Calculated properties

optB86b-vdW gives a neutral C interstitial defect in Hf2Zr2Al3 (Cmmm, #65) (28-atom supercell) an average DOS within approximately ±0.4 eV of the Fermi level of 0.611 states/eV per atom.

HSE12 predicts that Cr3NAs (I4/mcm) (remark: doubtful) has a mean atomic volume of 12 Å3/atom. In experiments on it, the volume is 11.59 Å³/atom (diffraction).

rVV10 predicts that ordered ReS0.5Te1.5 (P-1, #2) has a m_e* of 1.03 mₑ.

DFT-r2SCAN predicts that the (110) surface of Ta4Mn (I4/m) (10.2 Å film) has an average DOS within approximately ±0.2 eV of the Fermi level of 0.810 states/eV per atom.

DFT-PBEsol predicts that the neutral O self-interstitial in Ac2MnO2Se2 (P-1, #2) (28-atom supercell) has a total spin moment per cell of 0.000 μ_B and a maximum spin magnetic moment on a single atom of 3.865 μ_B.

DFT (LDA) gives Sr2YScAg2S2Se4 (C2/m, #12) (remark: doubtful: it includes the strain energy of another functional's geometry) an enthalpy of formation of -1.6 eV per atom.

r²SCAN+D3(BJ) gives NbTi2Sn2S10 (C2/m, #12) an avg. interlayer spacing of 5.779 Å.

BEEF-vdW gives a freestanding sheet of ZrBrCl (R3m, #160) (number of layers: 4) (remark: doubtful) a workfunction of 4.6 eV.